Co₉NbTaTi (P4mm), +2% (001) biaxial strain; GGA-PBE; volume 12.0 Å³ per atom
ordered Sc₀.₅Al₀.₅N (R3̄m); GGA-PBE (remark: without LO-TO splitting); highest-frequency Γ mode without LO–TO splitting 668 cm-1
Cr4NiP (P4/mcc); GGA-PBE; maximum atom-resolved spin moment 0.000 Bohr magnetons
Cr₂O₁₁Ti₄ (C2/m); r²SCAN; net magnetic moment μ 0.35 μB per atom
NbO₄Ru (Cmmm); GGA-PBEsol; net magnetic moment μ 0.04 μB per atom
NiSbYb half-Heusler; GGA-PBEsol; density of states within about 0.2 eV of the Fermi energy 0.999 states/eV per atom; mean Fermi speed 3.122 10⁵ m/s; Hill shear modulus 38.61 GPa; Hill Young's modulus EH 99.89 GPa; elastic stiffness c11 171.9 GPa; elastic stiffness c12 35.00 GPa
Mo₃Se₈Sn (Imm2); GFN1-xTB (tight binding); density of states within about 0.4 eV of the Fermi energy 0.306 states/eV per atom
orthorhombic tridymite (silica) (C222₁); GGA-PBE; cell length a 5.048 Å; lattice parameter b 8.920 Å; unit cell dimension c 8.386 Å; calculated density 2.114 g/cm³; mean nearest-neighbour (NN) spacing 1.620 Å; closest interatomic contact involving silicon 1.616 Å; vs experimental value: a = 5.034, b = 8.755, c = 8.212 Å (diffraction, on the paper's own axes), density = 2.26 g/cm³ (α-tridymite)
PtS₂Se₂Ti (P2/m); PBE+D3(BJ); Hill shear modulus 23.83 GPa; Hill Young's modulus EH 60.17 GPa
ordered Hg₀.₅Zn₀.₅Se₀.₅Te₀.₅ (P3m1); PW91+U; theoretical bandgap energy 0.00 eV
S₄VW (P6̄m2), shear strain of +4.5% between the [0001] and [112̄0] directions; PBE+D3(BJ); net magnetic moment μ 0.13 μB per atom
ordered Sb₂Te₀.₅Se₀.₅ (P3̄m1), uniaxially strained by +2.25% along [0001]; PET-OMat-S (machine-learned potential); volume 30.9 Å³ per atom
O₆Pb₂SnTi (Pmm2); GGA-PBEsol; theoretical bandgap energy 1.86 eV
ordered Mg₀.₅Zn₀.₅O (P3m1), +3% (0001) biaxial strain; GGA-PBE; cell length a 3.399 Å; unit cell dimension c 5.018 Å; calculated density 4.024 g/cm³; mean nearest-neighbour (NN) spacing 2.018 Å; distance from oxygen to the closest atom in its first coordination shell 2.015 Å; longest O bond length in the first coordination shell 2.030 Å
GeO₈Si₂Zr (Imm2); GGA-PBEsol; E_form -2.54 eV atom⁻¹
CoPd₃ (P4/mmm), constrained to the CoNi₃ lattice; rSCAN; net magnetic moment μ 0.72 μB per atom; vs experimental value: unstrained CoPd3 (phase not stated): saturation moment per atom = 0.84 μB